Simulation summary

We ran PBEsol+SOC on VRhCo4 [F-43m] (remark: doubtful) and found that its density of states within about 0.2 eV of the Fermi energy is 1.558 states/eV per atom, its largest local spin magnetic moment μ_spin is 1.525 Bohr magnetons and its maximum absolute local orbital moment is 0.074 Bohr magnetons.

When FeCu2Pt [P4/mmm] is calculated with PBEsol+DMFT, the long-time d-shell moment in the paramagnet (maximum over sites) is 2.742 Bohr magnetons and the largest instantaneous d-shell moment m_inst is 2.868 Bohr magnetons.

When CdZnSeTe [I212121] is calculated with PBEsol+D3(BJ) (remark: doubtful: it includes the strain energy of another functional's geometry), the formation energy from the elements is -0.32 eV atom⁻¹.

We ran DFT (r2SCAN) on LaTaO4 [Cmc21] (-2.4% biaxial strain in the (010) plane) and found that its lowest optical-branch frequency at the BZ center (negative for an imaginary mode) is 63.83 cm^-1, its orientationally averaged electronic relative permittivity ε_r,∞ is 4.679 and its static refractive index n(0) averaged over directions is 2.163. When unstrained LaTaO4 (monoclinic P21/c) is measured, the electronic permittivity is 4.63 (ceramic, 300 K, infrared reflectivity fit).

When Ba2FeAgO6 [Fm-3m] is calculated with WC (remark: not the ground state), the atomic volume is 13.1 Å^3/atom.

We ran hybrid DFT (HSE06) on MgCdInBi [Pmmm] and found that its atomic volume is 25.8 Å^3/atom.

We ran PET-OMat-S (machine-learned potential) on Sc2InAlN4 [P2/m] and found that its formation energy from the elements is -1.12 eV atom⁻¹.

When IrAsS [Pca2_1] is calculated with DD-r2SCANH, the calculated minimum direct band gap is 2.857 eV.

We ran DFT-PBEsol on HgTl2PbBr4 [C2/m] and found that its m_h* (harmonic average over directions) is 0.461 mₑ, its G_VRH is 7.23 GPa, its modulus of elasticity (Hill average) is 19.19 GPa, its VRH Poisson's ratio is 0.327 and its longitudinal wave velocity of the polycrystalline aggregate is 1.965 km/s.

We ran EAM (force field) on W5Ti3 [P-4m2] and found that its B_0 is 232 GPa.

We ran DFT (r2SCAN) on Sr3SSe2 [P-3m1] (at a pressure of 0.5 GPa) and found that its atomic volume is 29.4 Å^3/atom.

When HfTi2S6 [C2/m] is calculated with r2SCAN+D3(BJ), the atomic volume is 20.2 Å^3/atom.